DFT results

Within r²SCAN+rVV10, monoclinic rubidium sodium thallium iodide (Rb₂Na₃TlI₆) [C2/m] is found to have a calculated E_gap of 3.68 eV. Within r2SCAN, Ba2AlO3F [P4/nmm] is found to have a calculated E_gap of 3.40 eV. Within HSE06, FrRbSeO3 [P-3m1] is found to have a calculated E_gap of 5.51 eV. hexagonal La₃AgSiSe₇ [P6₃] was studied in HSE06, where its calculated E_gap equals 2.36 eV. Within HSE06, monoclinic C₁₃H₁₄N₃O₄P [C2] is found to have a calculated E_gap of 3.33 eV. triclinic strontium aluminum nitride (Sr₃Al₃N₅) [P-1] was studied in r2SCAN, where its calculated E_gap equals 2.70 eV. Ta4AlB [P4/mcc] was studied in r2SCAN, where its calculated E_gap equals 0.00 eV. Within HSE06, orthorhombic cesium terbium zinc sulfide (CsTbZnS₃) [Cmcm] (remark: 4f levels left out) is found to have a calculated E_gap of 3.56 eV. Within HSE06, orthorhombic calcium tin oxide (CaSn₂O₅) [Cmcm] is found to have a calculated E_gap of 3.24 eV. monoclinic rubidium lithium hafnium sulfide (Rb₂Li₂HfS₄) [C2/m] was studied in HSE06, where its calculated E_gap equals 2.46 eV. triclinic Tl₂Se₂O₅ [P1] was studied in HSE06, where its calculated E_gap equals 4.30 eV. MnNi7Bi2As2 [I4/mmm] was studied in r2SCAN, where its calculated E_gap equals 0.00 eV. monoclinic iridium vanadium telluride (IrV₅Te₁₂) [Cm] was studied in HSE06, where its calculated E_gap equals 0.00 eV. Within HSE06, trigonal BaNiTeO₆ [P312] is found to have a calculated E_gap of 3.16 eV. cubic cesium barium rhodium fluoride (CsBaRhF₆) [F-43m] was studied in HSE06, where its calculated E_gap equals 4.64 eV. rhombohedral bismuth scandium sulfide (Bi₃ScS₆) [R-3] was studied in HSE06, where its calculated E_gap equals 2.35 eV. hexagonal lanthanum nickel arsenide (LaNiAs) [P-6m2] was studied in HSE06, where its calculated E_gap equals 0.00 eV. triclinic strontium titanium nitride (Sr₅Ti₂N₆) [P-1] was studied in HSE06, where its calculated E_gap equals 2.41 eV. Within HSE06, β-niobium oxynitride is found to have a calculated E_gap of 2.76 eV. Experiment gives NbON (P21/c) an optical gap of 2.1 eV (at an unstated temperature, on a film). Within HSE06, orthorhombic potassium uranium niobium oxide (KUNbO₆) [Pnma] is found to have a calculated E_gap of 3.92 eV. Within HSE06, orthorhombic sodium lithium titanium oxide (NaLiTi₃O₇) [Fmmm] is found to have a calculated E_gap of 4.30 eV. Within HSE06, Fr2NaCeF6 [Fm-3m] is found to have a calculated E_gap of 4.11 eV. monoclinic erbium gold oxide (ErAuO₃) [P2₁/m] was studied in HSE06 (remark: 4f levels left out), where its calculated E_gap equals 2.62 eV. Within r2SCAN, hexagonal Sc₇Rh₃ intermetallic [P6₃mc] is found to have a calculated E_gap of 0.00 eV.